Simulation summary

At the DFT (PBEsol) level, In2AlAs3 (Imm2, No. 44) shows a volume per atom of 26.3 A^3/atom.
According to DFT-LDA, Sr2BiNbO6 (Amm2) has a volume per atom of 15.8 A^3/atom.
At the RPBE level, NbRu2Al (Fm-3m, No. 225) (P = 3 GPa) shows a volume per atom of 14.8 A^3/atom. Measurements on NbRu2Al (Fm-3m) at ambient pressure find a volume of 14.43 Å³/atom (diffraction).
At the rev-vdW-DF2 level, Ge2BiSb3Te8 (R3m, No. 160) (under biaxial strain of +1.5% in the (0001) plane) shows a volume per atom of 32.0 A^3/atom.